Computed values

- Mg₂SSe (No. 166), -1% isotropic strain within the (0001) plane: PET-OMAD-S+D3(BJ) (machine-learned potential) energy relative to the unstrained cell 1.692 meV/atom, mean in-plane stress, positive in tension -1.525 GPa
- Y₂GeS (No. 122): r2SCAN lowest optical phonon at the zone centre (negative if imaginary) 44.55 cm⁻¹
- CaMgAsCl (No. 166), pressure: 1.5 GPa: r²SCAN+D3(BJ) lowest optical phonon at the zone centre (negative if imaginary) 84.04 cm⁻¹
- Si₃Se₄ (No. 55), uniaxial strain ∥ [010]: -0.8%: PBEsol lowest optical phonon at the zone centre (negative if imaginary) 47.18 cm⁻¹
- PtZnAg2 (P-6m2), on the lattice of PtAuAg2: SOGGA resistivity times mean free path, ρλ (along c) 15.89 10⁻¹⁶ Ω m²
- cubic nitrogen dioxide: HSE06+D3(BJ) lowest optical phonon at the zone centre (negative if imaginary) 43.49 cm⁻¹
- Ag₃InGa₂O₆ (No. 12): PBEsol volume 13 Å³/atom
- OsC₄O₄ (No. 72): rVV10 volume 16 Å³/atom; vs experimental value: OsC4O4 (P21/c): volume 15.84 Å³/atom (diffraction)
- Ti₃C₂Sn MAX phase: r²SCAN+SOC volume 13 Å³/atom
- SiSeH2 (Cm): r²SCAN+rVV10 (remark: without LO-TO splitting) top optical phonon 4369 cm-1
- SrNiAuCd (No. 160), +3% isotropic strain within the (112̄0) plane: r2SCAN volume 24 Å³/atom
- TiZrGe₂As₂ (No. 99): PBEsol elastic constant C33 242.5 GPa, elastic constant C44 63.38 GPa, Poisson's ratio (Hill average) 0.226, longitudinal speed of sound in a polycrystal 5.793 km/s, transverse speed of sound in a polycrystal 3.448 km/s, elastic Debye temperature 439.6 K
- Ca2Au3Ga (Cm): BEEF-vdW density of states within about 0.2 eV of the Fermi level 0.553 states/eV per atom
- HgZn2Se3 (Imm2): r2SCAN density 6.354 g/cm³, mean distance to the nearest neighbour 2.486 Å, lattice constant a 4.101 Å, lattice constant b 12.35 Å, lattice constant c 5.863 Å, mean distance from the Se site to its 4 nearest neighbours 2.528 Å
- wurtzite BeO (P63mc), +6.75% shear strain between [1-100] and [11-20]: r2SCAN static permittivity 7; vs experimental value: unstrained BeO (wurtzite, P63mc): static permittivity 6.5 (293 K, at 1 MHz)
- CaAgCuSi₂ (No. 119), pressure: 4.5 GPa: PET-MAD-S 1.6 (machine-learned potential) volume 17 Å³/atom
- TaNiCo₃Cu (No. 160): r2SCAN density 11.05 g/cm³, mean distance to the nearest neighbour 2.443 Å, lattice constant a 4.615 Å, lattice constant c 11.73 Å, mean distance from Cu to its 6 nearest neighbours 2.366 Å, mean distance from Co to its 6 nearest neighbours 2.327 Å
- ReInAl₂ (No. 139), in the unit cell of MnInAl₂: SevenNet-0 (machine-learned potential) (remark: without LO-TO splitting) top optical phonon 229 cm-1
- Ag2ZnSiO4 (Pc), +1% uniaxial strain along [001], other dimensions held: rVV10 calculated band gap 0.5 eV
- Sn₇Si (No. 215): HSE06 density of states within about 0.2 eV of the Fermi level 0.013 states/eV per atom
- C15 NbCr₂, uniaxial strain ∥ [001]: -0.8%: r2SCAN (remark: without LO-TO splitting) top optical phonon 409 cm-1
- RbBaSrO6I (R3): PBEsol static permittivity 10
- RbAgI₂O₆ (No. 6): PBEsol volume 18 Å³/atom
- TaFePtPd (No. 119), +2% isotropic strain within the (001) plane: HSEsol net moment 0.5 μB/atom
- ZrAgGa (No. 12): HSE06 density of states within about 0.2 eV of the Fermi level 0.440 states/eV per atom
- NaRhSe2 (R3m): WC (remark: doubtful: it includes the strain energy of another functional's geometry) energy of formation -0.7 eV/atom
- NbWSbP (Imm2): LDA energy of formation -0.3 eV/atom
- Al₂CTe (No. 122): optB88-vdW volume 19 Å³/atom
- SnIn₂Se₂Te₂ (No. 160): LDA volume 27 Å³/atom
- Ni3In2Se2 (R-3m), at 4 GPa: r2SCAN volume 16 Å³/atom
- BeZnTe₂ (No. 8): HSE06 lattice constant a 13.77 Å, lattice constant b 4.151 Å, lattice constant c 7.239 Å, density 5.369 g/cm³, mean distance to the nearest neighbour 2.495 Å, β of the conventional cell 99.69 °
- HgZn₂CdSSe₃ (No. 8), +1.5% isotropic strain within the (001) plane: r²SCANh calculated band gap 1.3 eV